Formula  Functional  Volume [Å^3/atom]  lab value
antifluorite Li₂O  hybrid DFT (HSE06)  7.9  volume = 8.19 Å³/atom (diffraction)